Calculations on MnVO$_{4}$ (space group Cmmm) with r2SCAN+U yield a lead of parallel spins over the best other order of 10.5 meV per magnetic atom.
With r²SCAN, we obtain for Ti$_{4}$GaAs (space group I422) a density of 5.77 g/cm³, an energy above competing phases of 57 meV/atom, a cohesive energy of 4.72 eV/atom and a states at Fermi level of 0.44 per eV per atom.
With HSE06, we obtain for La$_{2}$LuCl$_{9}$ (space group P6$_{3}$) an energy of formation of -2.5 eV per atom.
With r²SCAN, we obtain for ThSi2 (space group I41/amd) a volume of 21 Å³ per atom. In the lab, it shows a volume of 20.35 Å³/atom (diffraction).
With GGA-PBE, we obtain for LaTeCl (space group Pnma) a volume of 29 Å³ per atom.
With r²SCAN, we obtain for SrCu$_{5}$Ge$_{3}$ (space group Cmcm) a density of 7.01 g/cm³, an energy above competing phases of 42 meV/atom, a cohesive energy of 3.85 eV/atom and a states at Fermi level of 0.38 per eV per atom.
With r2SCAN+D4, we obtain for HfTaTeI$_{7}$ (space group P2) a net moment of 0.0 μB per atom.
With r²SCAN, we obtain for Bi$_{2}$OSe$_{2}$ (space group Pnma) an energy of formation of -0.7 eV per atom.
Calculations on Li$_{5}$Mn$_{3}$F$_{12}$ (space group P1) with r2SCAN+U yield a net moment of 0.0 μB per atom.
With GGA-PBE, we obtain for Lu3O3(BO3) (space group P-1) an energy of formation of -3.2 eV per atom.
With GGA-PBE, we obtain for wurtzite LaN an energy of formation of -1.3 eV per atom. Experimentally, LaN (Fm-3m) has a formation enthalpy of -72 kcal/mol (298 K).
Calculations on chalcopyrite AgInTe$_{2}$ with HSE06 with spin-orbit coupling yield a spin splitting at the conduction edge in HSE06 of 0.000 meV, a Rashba coefficient of the conduction edge in HSE06 of 0.02 eV Å, a valley splitting of the valence edge in HSE06 of 0.000 meV and an excess of the least direct gap over the band gap with spin-orbit coupling in HSE06 of 0.00 eV.
Calculations on rock-salt ZrC (space group Fm-3m) with GGA-PBE yield a shear modulus of 162 GPa and a Young's modulus of 392 GPa. In the lab, ZrC (Fm-3m) shows a shear modulus of 172 GPa (single crystal, 298 K, carbon-deficient, C/Zr 0.89-0.94) and a Young's modulus of 400 GPa (298 K).
Calculations on CeCoGa (space group Pnma) with r²SCAN yield a density of 8.30 g/cm³, an energy above competing phases of 94 meV/atom, a cohesive energy of 4.27 eV/atom and a states at Fermi level of 0.57 per eV per atom.
Calculations on Ba$_{2}$PtH$_{4}$ (space group I4/mmm) with r²SCAN yield a theoretical band gap of 2.1 eV.
With HSE06, we obtain for Al(OH)F$_{2}$ (space group C2/m) a theoretical band gap of 7.3 eV.
Calculations on BiBO$_{3}$ (space group R$\bar{3}$c) with optB86b-vdW yield a theoretical band gap of 2.6 eV.
Calculations on Mg$_{2}$Rh (space group I4/mmm) with GGA-PBE yield an energy of formation of -0.4 eV per atom.
With r²SCAN, we obtain for ZnWO4 (space group C2/m) a theoretical band gap of 2.7 eV.
Calculations on La$_{2}$ZnO$_{4}$ (space group Cmce) with r²SCAN yield a density of 6.88 g/cm³, an energy above competing phases of 57 meV/atom and a cohesive energy of 6.00 eV/atom.
With r2SCAN+rVV10, we obtain for CrSn$_{2}$NbO$_{6}$ (space group R3) a largest atomic moment of 2.36 μB, a magnetisation of 0.00 T and a lead of parallel spins over the best other order of -3 meV per magnetic atom.
With r2SCAN+D4, we obtain for GaOI (space group Pca21) a theoretical band gap of 1.2 eV.
With r²SCAN, we obtain for KLuSe$_{2}$ (space group R$\bar{3}$m) a shear modulus of 28 GPa and a Young's modulus of 69 GPa.
Calculations on Mg3RuP2 (space group Pn-3m) with GGA-PBE yield an energy of formation of -0.3 eV per atom.